Computed values

When unstrained LaB6 (simple cubic, CsCl-type, Pm-3m) is measured, the resistivity is 15 μΩ cm (293 K). LaB6 [Pm-3m] (+3% uniaxial strain along [001]) was studied in r2SCAN meta-GGA, where its intrinsic resistivity at 300 K equals 8.5 micro-ohm cm.
MgZnO2 [P-4m2] (+1.6% biaxial strain in the (100) plane) was studied in r2SCAN meta-GGA, where its hole effective mass mh* harmonically averaged over directions equals 0.914 m_0, its E_strain equals 4.274 meV per atom and its mean biaxial stress (tension positive) equals 3.771 GPa.
Within GW (G0W0 from PBEsol), InAl3Sb4 [P-43m] is found to have a theoretical direct gap Eg,dir of 1.397 eV.
cubic Na2S (at 1.5 GPa) was studied in mBJ, where its theoretical band gap equals 5.19 eV.
As measured, Si2N2O (Cmc21) has a formation enthalpy of -925 kJ/mol (sinoite, 298.15 K). Si2N2O [Cmc21] was studied in DFT (PBE), where its formation energy equals -1.63 eV atom⁻¹.
MgO [Fm-3m] (+4.5% shear strain between [110] and [001]) was studied in r2SCAN+D4, where its E_strain equals 9.270 meV per atom and its τ_shear equals 7.210 GPa.
Sc2C [R-3m] (on the lattice of Y2C) was studied in r2SCAN meta-GGA, where its ρλ perpendicular to the c-axis equals 12.19 10⁻¹⁶ Ω m² and its c-axis resistivity scaling figure of merit (ρ0λ) equals 97.92 10⁻¹⁶ Ω m².
Within PET-OMat-S (machine-learned potential), spinel ZnGa2O4 [Fd-3m] is found to have an average volume per atom of 10.8 Å³ per atom.
Experimentally, SnO2 (P42/mnm) has a volume of 11.92 Å³/atom (diffraction). Within DFT (PBEsol), rutile SnO2 [P42/mnm] is found to have an average volume per atom of 12.2 Å³ per atom.
Within CHGNet 0.3.0+D3(BJ) (machine-learned potential), GaAs (+4.5% biaxial strain in the (001) plane, other dimensions held) is found to have an E_strain of 24.16 meV per atom and a mean biaxial stress (tension positive) of 3.102 GPa.
As measured, RbI (Fm-3m) at ambient pressure has an electron mass of 0.72 m_e (polaron mass, low temperature, cyclotron resonance). rock-salt RbI [Fm-3m] (at 4 GPa) was studied in DFT (PBE), where its electron effective mass m* equals 0.48 m_0.
In the lab, NbGa3 (I4/mmm) shows a volume of 15.69 Å³/atom (diffraction). Within DFT (PBEsol), D022 NbGa3 is found to have an average volume per atom of 15.4 Å³ per atom.
In experiments on AlN (P63mc), the band gap is 6.2 eV (adamantine, 300 K). wurtzite AlN [P63mc] was studied in GW (G0W0 from PBE), where its theoretical band gap equals 5.77 eV.
NbMo3 [P4/mmm] was studied in r2SCAN meta-GGA, where its mean density of states in a window of roughly ±0.2 eV centred on EF equals 0.470 states/eV per atom, its avg. Fermi velocity vF equals 7.545 10⁵ m/s, its shear modulus (VRH average) equals 108.2 GPa, its isotropic Young's modulus in the Voigt–Reuss–Hill (VRH) scheme equals 283.4 GPa, its C11 equals 385.2 GPa and its C12 equals 214.9 GPa.
CoAgAl2 [Fm-3m] was studied in DFT (PBE), where its mean density of states in a window of roughly ±0.2 eV centred on EF equals 0.588 states/eV per atom and its avg. Fermi velocity vF equals 5.174 10⁵ m/s.
Experiment gives LuVO4 (I41/amd) a density of 6.23 g/cm³ (zircon type) and a = 7.026, c = 6.231 Å (zircon). zircon-type LuVO4 [I41/amd] was studied in DFT (PBEsol), where its calculated density equals 6.320 g/cm³, its average nearest-neighbor distance equals 1.798 Å, its lattice parameter a equals 7.017 Å, its lattice constant c equals 6.187 Å and its mean interatomic distance between vanadium and its 4 nearest neighbouring atoms equals 1.709 Å.
Within r2SCAN meta-GGA, RbICl2 [R-3m] is found to have an average volume per atom of 33.6 Å³ per atom.
W3Ag [Pm-3m] was studied in DFT (PBE), where its formation energy equals 0.54 eV atom⁻¹.
NaLi5S3 [Imm2] was studied in r2SCAN meta-GGA (remark: doubtful), where its electron effective mass m* equals 0.43 m_0.
fluorite-type SrCl2 [Fm-3m] was studied in PBE+D3(BJ) (remark: without LO-TO splitting), where its highest Γ-point phonon frequency equals 182 1/cm.
Within DFT (PBEsol), LuBi2O4Br [P4/mmm] is found to have a theoretical direct gap Eg,dir of 1.538 eV.
Within B3LYP, 2H-GeC (+2% biaxial strain in the (0001) plane) is found to have a theoretical band gap of 3.80 eV.
MoZrN2 [P4/nmm] was studied in WC, where its theoretical band gap equals 0.00 eV.
GaAlN2 [R-3m] was studied in DFT (PBEsol), where its B0 equals 248 GPa.